DFT (PBEsol) predicts that RbLaTi2S6 in P4/mmm has a ΔH_f of -1.51 eV atom⁻¹. rVV10 gives ordered W0.5Mo0.5STe in P-6m2 a cell length a of 3.386 Å, a unit-cell parameter c of 13.43 Å, a ρ of 7.460 g cm⁻³ and a mean nearest-neighbor separation of 2.608 Å. PBE+D3(BJ) gives an isolated sheet of InSbTe3 (remark: doubtful) an EA of 4.90 eV. GFN1-xTB (tight binding) gives GaInN2 in Cm a volume of 14.9 A^3/atom. CHGNet 0.3.0 (machine-learned potential) gives CdZnW2O8 in P2 (+2% uniaxial strain along [010]) a total energy per atom referenced to zero strain of 1.099 meV atom⁻¹ and a stress along the uniaxial loading direction (positive for tension) of 1.345 GPa. DFT-LDA gives KLaSn2O6 in P4/mmm (+1.5% biaxial strain in the (110) plane, other dimensions held) a mean nearest-neighbor separation of 2.186 Å, a shortest K–X distance (X in the first shell) of 2.834 Å and a maximum distance from K to its first-shell neighbors of 3.092 Å. PET-OMat-S (machine-learned potential) predicts that ordered MgSe0.25Te0.75 in P3m1 (biaxial ε_∥ = +0.75%, (0001) plane) has a volume of 32.8 A^3/atom. CHGNet 0.3.0+D3(BJ) (machine-learned potential) predicts that Sr2ZnMoO6 in Fm-3m (+2% uniaxial strain along [001]) has a volume of 12.8 A^3/atom. As measured, unstrained Sr2ZnMoO6 (I4/m) has a volume of 12.46 Å³/atom (diffraction). PET-OMat-S+D3(BJ) (machine-learned potential) gives Y2Sc3In2N7 in R3m (biaxial ε_∥ = -0.5%, (0001) plane) a total energy per atom referenced to zero strain of 0.786 meV atom⁻¹ and a direction-averaged in-plane stress σ_ip (positive for tension) of -2.036 GPa. DFT (PBE) predicts that ruthenium monosilicide in Fm-3m (pressure: 4.5 GPa) has a ρ of 7.529 g cm⁻³, a mean nearest-neighbor separation of 2.424 Å and a minimum distance from Ru to any other atom of 2.424 Å. Experimentally, RuSi (cubic) at ambient pressure has a density of 8.246 g/cm³. DFT (PBE) predicts that an isolated sheet of gallium(III) chloride has an EA of 4.17 eV. r2SCAN meta-GGA predicts that MgCd4ZnTe6 in Cm (-0.5% biaxial strain in the (001) plane) has a cell length a of 15.08 Å, a b of 4.553 Å, a unit-cell parameter c of 13.01 Å, a ρ of 5.362 g cm⁻³, a mean nearest-neighbor separation of 2.763 Å and a shortest Zn–X distance (X in the first shell) of 2.652 Å.